DFT results

MACE-MPA-0 (machine-learned potential) gives rock-salt HgS a V/N of 21.9 A^3/atom. When HgS (F-43m) is measured, the volume is 25.05 Å³/atom (diffraction).

DFT (LDA) predicts that tetragonal Br2Cl4Rb2Sn (No. 139) has a V/N of 27.4 A^3/atom.

DFT-PBEsol predicts that Y2Ni2Ga (Immm) has a V/N of 17.9 A^3/atom.

DFT-PBEsol gives ZnCdGe2As4 (P1) a V/N of 23.7 A^3/atom.

DFT (LDA) gives orthorhombic Al5AsTe4 (No. 71) a V/N of 22.6 A^3/atom.

PET-MAD-S 1.6 (machine-learned potential) predicts that triclinic AgAuCsRbSSe (No. 1) has a V/N of 37.1 A^3/atom.

MACE-MPA-0 (machine-learned potential) predicts that tetragonal IrO4Rb4 (No. 87) (remark: not the ground state) has a V/N of 22.0 A^3/atom.

PET-OMat-S+D3(BJ) (machine-learned potential) predicts that cubic As3BiGa4 (No. 215) has a V/N of 25.1 A^3/atom.

r²SCAN+D3(BJ) gives Au2AgZn (P4/mmm) a V/N of 16.2 A^3/atom.

DFT-HSE06 predicts that rhombohedral BiIr4Sb3Se4 (No. 146) has a V/N of 20.0 A^3/atom.

r²SCAN+SOC predicts that rhombohedral Mo3V4 (No. 166) has a V/N of 14.2 A^3/atom.

DFT-r2SCAN predicts that monoclinic AgGaOS (No. 14) has a V/N of 18.4 A^3/atom.

SevenNet-0 (machine-learned potential) gives SrBeAsH (P3m1) a V/N of 16.7 A^3/atom.

r²SCAN+D4 predicts that monoclinic B2O9S2 (No. 5) has a V/N of 10.6 A^3/atom.

DFT-PBEsol gives tetragonal FeRu3Sc4 (No. 139) a V/N of 15.7 A^3/atom.

DFT-r2SCAN predicts that Cd8Zn2S2Te5Se3 (C2) has a V/N of 29.8 A^3/atom.

DFT-r2SCAN gives Pb2GeSe4 (Ama2) a V/N of 28.7 A^3/atom.

DFT-PBEsol gives cubic BaZn (No. 221) a V/N of 31.7 A^3/atom.

vdW-DF2 gives Mg3SiS (Imma) a V/N of 22.8 A^3/atom.

rVV10 gives monoclinic MnS4Sn (No. 10) a V/N of 20.7 A^3/atom.

r²SCAN+rVV10 gives monoclinic O3PdTe (No. 11) a V/N of 15.1 A^3/atom.

DFT-r2SCAN gives orthorhombic Al3Co2Cu3Ir (No. 42) a V/N of 12.1 A^3/atom.

DFT-r2SCAN predicts that tetragonal Ba2Bi2SSr2 (No. 139) has a V/N of 40.4 A^3/atom.

DFT-HSE06 gives monoclinic ordered Zn0.75Cd0.25S (No. 6) a V/N of 21.2 A^3/atom.

DFT-r2SCAN gives corundum-type O3Ti2 a V/N of 10.3 A^3/atom. In the lab, O3Ti2 (R-3c) shows a volume of 10.44 Å³/atom (diffraction).

SevenNet-l3i5 (machine-learned potential) gives cubic Fe3MgO4 (No. 221) a V/N of 10.1 A^3/atom.

HSE06+D3 gives orthorhombic C4CuN3 (No. 46) a V/N of 14.7 A^3/atom.

DFT-r2SCAN gives tetragonal Nb5Ru3 (No. 123) a V/N of 16.4 A^3/atom.

DFT-r2SCAN gives tetragonal AuCuPd4 (No. 123) a V/N of 14.8 A^3/atom.

PET-OMat-S (machine-learned potential) gives orthorhombic CoFeNiRu (No. 69) a V/N of 11.7 A^3/atom.

DFT-r2SCAN predicts that low cristobalite (O2Si) has a V/N of 14.4 A^3/atom. In the lab, it shows a volume of 14.40 Å³/atom (338 K, diffraction).

DFT-r2SCAN predicts that tetragonal Br3CaCd2Sb (No. 123) has a V/N of 30.4 A^3/atom.